| Formula | Space group | System | Method | Remark | Result | experiment |
|---|---|---|---|---|---|---|
| ScInN2 | P4/mmm | +5.4% shear strain between [001] and [110] | PBEsol | - | shear modulus (Hill average) 120.4 GPa; Young's modulus (Hill average) 299.4 GPa; energy relative to the unstrained cell 14.10 meV/atom; shear stress 7.050 GPa; Poisson's ratio (Hill average) 0.244 | - |
| AuGa2 | Fm-3m | -2.4% uniaxial strain along [001] | PBEsol | - | density of states within about 0.2 eV of the Fermi level 0.304 states/eV per atom; mean Fermi velocity 11.22 10⁵ m/s; Drude plasma energy (mean over directions) 7.638 eV; Drude plasma energy (in the basal plane) 7.740 eV; Drude plasma energy (along c) 7.428 eV; resistivity times mean free path, ρλ (mean over directions) 10.35 10⁻¹⁶ Ω m² | - |
| 2H-ZnS | - | initial structure: wurtzite | PBEsol | without LO-TO splitting | top optical phonon 337 cm⁻¹ | ZnS (F-43m): highest zone-centre phonon = 277 cm⁻¹ (Raman scattering at room temperature) |
| trigonal ScAlN$_{2}$ | P3m1, no. 156 | +2.4% (0001) biaxial strain, out-of-plane dimension fixed | PBEsol | - | energy relative to the unstrained cell 16.47 meV/atom; mean in-plane stress, positive in tension 8.659 GPa | - |
| BaMg2Sb2 | P-3m1 | at 3 GPa | PBEsol | - | lowest optical phonon at the zone centre (negative if imaginary) 75.21 cm⁻¹; mean lattice thermal conductivity at 300 K 8.639 W/(m K); lattice thermal conductivity across the c axis at 300 K 8.687 W/(m K); lattice thermal conductivity along the c axis at 300 K 8.543 W/(m K); mean lattice thermal conductivity at 300 K with a single isotope of each element 8.819 W/(m K) | - |
| vacancy-ordered double perovskite Cs$_{2}$SnCl$_{6}$ | - | ε$_{biax}$ = +0.5% in the (001) plane | HSE06@PBE | - | calculated band gap 4.0 eV | unstrained Cs2SnCl6 (cubic vacancy-ordered double perovskite, Fm-3m): optical gap = 3.97 eV (powder, UV-visible reflectance/absorption) |
| tetragonal MoCoNiCu | I$\bar{4}$m2, no. 119 | - | PBEsol | without LO-TO splitting | top optical phonon 269 cm⁻¹ | - |
| tetragonal HfNbTiN$_{3}$ | I4mm, no. 107 | - | PET-OMat-S (machine-learned potential) | without LO-TO splitting | top optical phonon 632 cm⁻¹ | - |